Simulation summary

At the PBEsol level, Co5Ru4Ni (P3m1) shows a maximum atom-resolved spin moment of 1.364 Bohr magnetons.
At the r2SCAN level, MnZnGa4O8 (F-43m) (+1% biaxial strain in the (111) plane) shows a maximum atom-resolved spin moment of 4.467 Bohr magnetons, a ΔE vs. the undeformed cell of 2.219 meV per atom and an average in-plane stress (tensile positive) of 3.508 GPa.
According to TM, AlVNb2O8 (Cm) (spins alternating (110) planes) has a maximum atom-resolved spin moment of 1.682 Bohr magnetons.
According to PBE, Ni2 Sc3 Si3 (Cmcm) has a maximum atom-resolved spin moment of 0.000 Bohr magnetons.
At the r2SCAN level, Co1 O2 Sr2 Te2 Zn1 (P3m1) shows a maximum atom-resolved spin moment of 2.413 Bohr magnetons.
At the r2SCAN level, cadmium chromium sulfide thiospinel shows a maximum atom-resolved spin moment of 3.040 Bohr magnetons. Experiment gives it an ordered moment of 3 μB (normal cubic spinel, single crystal, for Cr, 2 K, SQUID magnetometry).
At the rVV10 level, Br1 Fe2 I5 (Cm) (remark: doubtful: the run may have ended in a false, metastable or unconverged electronic or spin state) shows a maximum atom-resolved spin moment of 1.048 Bohr magnetons.
At the r2SCAN level, Heusler FeCo<sub>2</sub>Ge (Fm-3m) ((110) biaxial strain, ε = -3%) shows a maximum atom-resolved spin moment of 3.081 Bohr magnetons, a ΔE vs. the undeformed cell of 29.79 meV per atom and an average in-plane stress (tensile positive) of -14.64 GPa.
At the DD-r2SCANH level, C<sub>10</sub>H<sub>2</sub>CuF<sub>12</sub>O<sub>4</sub> (P-1) (under an applied pressure of 1 GPa) shows a maximum atom-resolved spin moment of 0.809 Bohr magnetons.
According to LAK, Cl5 Mo1 O1 Rb2 (I4mm) has a maximum atom-resolved spin moment of 0.902 Bohr magnetons.
According to HSE06, AgTlCoCl4 (I-4) (spins up-up-down) has a maximum atom-resolved spin moment of 2.618 Bohr magnetons and a ΔE with respect to the parallel-spin start of 0.332 meV per Co atom.
At the HSE06 level, orthorhombic perovskite ScVO<sub>3</sub> (+1% axial strain along [010] at fixed cross-section) shows a maximum atom-resolved spin moment of 1.619 Bohr magnetons.